Computed values

According to r²SCAN+rVV10, triclinic Ag₂F₁₂GaSc (space group P1̄, no. 2) has a mean atomic volume of 12.8 Å³ per atom.
At the r²SCAN, of the electrons alone, at long wavelengths level, CuAlCl4 (space group I-4) shows an index of refraction (n) of 1.694 and a birefringence Δn of 0.037.
According to PBEsol, C14 Laves phase ScTc₂ has a mean atomic volume of 16.4 Å³ per atom.
According to r²SCAN+rVV10, gamma-BBe₂FO₃ has a mean atomic volume of 10.1 Å³ per atom. When BBe2FO3 (C2/c) is measured, the volume is 10.13 Å³/atom (diffraction).
According to PBE, ZrMoP (space group P-62m) has a theoretical density of 7.53 g/cc, a ΔE vs. competing phases of -60 meV per atom, a cohesive energy of 6.34 eV/atom and a density of states at the Fermi level of 0.43 per eV per atom.
At the HSE06 level, cubic Br₆Rb₂SbTl (space group Fm3̄m, no. 225) shows a heat of formation of -1.20 eV/atom.
At the a learned potential, which relaxed it where DFT didn't level, tetragonal Ga₂La₂Y (space group P4/mbm, no. 127) shows a MLIP equilibrium volume V0 of 28.28 Å³ per atom, a formation energy of the structure optimised solely with a machine-learnt potential of -0.559 eV/atom and an energy above hull (E_hull) from relaxation with only a machine learning interatomic potential of 13 meV per atom.
According to r2SCAN, monoclinic AsBeK (space group C2/m, no. 12) (remark: without LO-TO splitting) has a highest-frequency Γ mode without LO–TO splitting of 649 cm-1.
According to r²SCAN+rVV10, from the Fermi surface, tetragonal HfTaTeTl₅ (space group P4/nmm, no. 129) has a direction-averaged plasma frequency of 4.46 eV.
At the HSE06 level, monoclinic ordered K₀.₂₅Na₁.₇₅BeI₄ (space group Pm, no. 6) shows a calculated direct band gap of 5.10 eV and a calculated band gap in the presence of spin-orbit coupling of 4.74 eV.
According to r²SCAN, for the best-conducting or the mean polarisation, Ac2BiPo (space group P4/mmm) (wavelength: 633, thickness: 10) has an energy of the lowest-lying plasmon mode for the most conducting or the mean polarization of 1.19 eV.
At the r2SCAN level, orthorhombic P₃Rb₂ (space group Fmmm, no. 69) shows a calculated direct band gap of 0.99 eV.
According to r²SCAN+rVV10, hexagonal RhSc₆Te₂ (space group P6̄2m, no. 189) (remark: the magnetic order is undecided) has a net spin moment of 0.11 Bohr magnetons per atom.
At the r2SCAN level, LaCu4Ga (space group Cmmm) shows a heat of formation of -0.27 eV/atom.
At the r²SCAN+rVV10 level, tetragonal Co₂Si₂Y (space group I4/mmm, no. 139) shows a mean atomic volume of 14.3 Å³ per atom.
According to r2SCAN, orthorhombic K₂Se₂Te (space group Cmc2₁, no. 36) has a total (electronic + ionic) dielectric constant of 11.9.